Computed values

According to PBEsol on rescaled r2SCAN geometries, a free-standing 0.9 nm thick (110) film of W in Im-3m (4 atomic layers) (remark: not checked against measurements) has an E − E_bulk per atom at 0 K of 0.785 eV per atom and an effective surface energy γ_eff at 0 K (excess energy per nominal area) of 3.57 J m-2. At the optB88-vdW//rev-vdW-DF2 level, CHNH adsorbed on Mo/N-terminated β-Mo2N(001) (remark: the same calculation in rev-vdW-DF2 missed its lab check) shows an E_f [CH₄(g)/NH₃(g)/H₂(g) reference] of 0.33 eV. At the rev-vdW-DF2//r2SCAN+rVV10 level, the reaction H* + H* → H2(g) (recombinative desorption) at two top atoms that surface each other across a trough (Si-H and Si-H) on Si(110):H (1.25 nm² cell) (remark: not checked against measurements) shows a reaction energy to the separated products of 2.23 eV, an energy change of reaction up to the adsorbed products of 2.20 eV and a desorption energy of the gaseous product of 0.03 eV. At the transition-state theory on r2SCAN-D4//PBE0-D3(BJ) level, the gas-phase reaction SiEt(NMe2)3 → SiH(NMe2)3 + C2H4 (remark: not checked against measurements) shows a log10(k∞/s⁻¹) at 200 °C of -26.1, a log10(k∞/s⁻¹) at 300 °C of -19.4 and a log10(k∞/s⁻¹) at 400 °C of -14.7. According to HSE06, the Cl-for-O substitution in amorphous In-Ga oxide with 1 In to every 5 Ga (at an O site originally bonded to Ga at 1.87 Å, Ga at 1.89 Å, In at 2.13 Å) (remark: a learned potential made the glass; not checked against measurements; one site in one model; includes a lasting rearrangement of the glass) has an O vacancy filling energy relative to ½Cl₂ (q = 0 empty, q = +1 filled, EF at the CBM, negative if exothermic) of -1.74 eV. At the PBEsol level, substitutional Ir on the Ga site (Ir(Ga)) in GaN (charge +2) (remark: from a small supercell, whose images affect the defect strongly) shows a d(Ir–N) for the 3 closest N atoms of 1.93 Å, a stretching force constant between iridium and each of its 3 nearest nitrogen atoms of 13.0 eV/Å², an interatomic distance r(Ir–N) to the 4th closest N atom of 1.97 Å and an Ir–N stretching force constant for the 4th nearest N atom of 11.4 eV/Å². At the ωB97M-V/SMD//B3LYP-D4 level, the first transition state in the aqueous cleavage of the Si-N bond of Si(CH2SiH3)(OH)2-NHSiH3 (a cluster model of SiCN) by OH⁻ (3 further explicit waters, etchant at 1 mol/L, associative path; at this point: Si-O forms) shows a WBI of the Si–N bond to the leaving group of 0.76, a q_IAO(central Si) of 1.74 e, a net atomic charge of the leaving N from IAO population analysis of -1.18 e and a Wiberg bond order (WBO) of the forming silicon–oxygen bond of 0.19. According to r2SCAN, polar orthorhombic (Pca21) HfO₂ ((001) film at -1% biaxial strain, uniform polarization reversal through the tetragonal structure) (remark: not checked against measurements) has a switching barrier Eb of 88.6 meV per formula unit and a half of the polarisation reversal 2P_s along the c-axis of 55.4 μC/cm2. At the ωB97M-V//r2SCAN+rVV10 level, the reaction O-H* + HfCpCl3 → O-Hf(C5H5)Cl2* + HCl (HfCpCl3 = trichloro(cyclopentadienyl)hafnium) on methylated a-SiO₂ representing SiOCH, with surface densities of 2.8 nm⁻² for Si-CH₃ and 1.4 nm⁻² for OH (1.45 nm² cell) (remark: not checked against measurements; one patch of a glass that a learned potential made; the slab may have a lower form) shows an energy of the adsorbed products relative to the separated reactants of -0.68 eV, a ΔE, separated reactants → separated products of -0.34 eV and a desorption energy of the gaseous by-product of 0.34 eV. At the r2SCAN level, a Ga atom (bonded to 4 O; 3.54 Å from the defect) at an O vacancy holding one H (charge -1; as H on metal; the missing O was bonded to 1 In and 3 Zn; nearest metals Zn at 1.6 Å, Zn at 1.8 Å, In at 2.0 Å, Zn at 2.1 Å and Zn at 3.5 Å) in a-In–Ga–Zn–O with cation ratio In:Ga:Zn = 1:1:4 (remark: not checked against measurements; a learned potential made the glass; it may ionize in a larger cell; metals trap two of the electrons, and in HSE06 such forms are almost never as stable as charge +1; without the cell's charged background, about 0.2 eV higher per unit of positive charge; with the core hole its sign may differ) shows a ΔEB(Ga 1s, initial state) with respect to the pristine-film Ga average of -0.50 eV and an initial-state ΔBE(Ga 1s) vs. the same atom without the defect of 0.06 eV. At the HSE06-D3(BJ)//r2SCAN+rVV10 level, the reaction HfI* + F* + SiI4(g) → HfI2* + SiFI3(g) at a top Hf atom (originally bonded to 6 F) on (100) facet of HfF₄ (1.52 nm² cell) (remark: not checked against measurements; a state may be metastable) shows a reaction energy ΔE for taking up the ligand of -0.08 eV. According to r2SCAN+rVV10, an N atom (bonded to 2 C and Ta; N-C 1.40 to 1.46 Å, N-Ta 2.07 Å; one of 3 alike) of intact adsorbed Ta(NMe2)5 on Ir(111)-(2×2) with 0.25 ML of O in fcc sites (coverage 0.98 per nm²) (remark: at best metastable, as a reacted form is lower) has a height above the topmost non-hydrogen atom of the adsorbate-free surface of 2.6 Å. At the RPBE//rev-vdW-DF2 level, an adlayer of atomic O on Ni(111) (0.85 nm² cell) (remark: not checked against measurements; the surface itself rearranges) shows an average formation energy per adsorbate at a coverage of 14.2 nm⁻², relative to gas-phase O₂ of -1.05 eV. At the DD-PBE0 level, oxygen interstitial in low-density a-InGaZnO₄ with a density of 4.75 g cm⁻³ (at a site where it rests at charge 0 as a peroxide ion, with O bonded to Ga at 1.90 Å, In at 2.28 Å, and O bonded to Zn at 2.15 Å, In at 2.25 Å, In at 2.26 Å, Fermi level at the conduction band minimum, against ½O2) (remark: a learned potential made the glass; not checked against measurements, and a related check on crystals missed; one site in one model; includes a lasting rearrangement of the glass) shows a formation energy in charge state -2 of -2.58 eV. As measured, Re2C (P63/mmc) has a = 2.842, c = 9.858 Å (powder XRD). At the RPBE level, Re₂C in P6₃/mmc, no. 194 shows a unit-cell parameter a of 2.8692 Å and a c-axis lattice parameter of 9.9275 Å. According to r2SCAN+rVV10, the reaction P-O + HCl → P-Cl + H-O of one molecule with one P-O bond in amorphous phosphosilicate with a 1:8 phosphorus-to-silicon atom ratio (represented by Si₃₂P₄O₇₄) (at one 1.56 Å bond picked as typical, with the attacked P bonded to 4 O, and the leaving O to 1 P and 1 Si at an angle of 144° to the bond, in the product) (remark: the glass is a bond-switching model) has a distance between the attacked P and the leaving O of 3.04 Å, an interatomic distance from the attacked P center to the Cl of the reacting molecule of 2.02 Å, a distance between the Cl of the molecule and the transferred H of 5.41 Å and an O(leaving)–H(transferred) distance of 0.97 Å.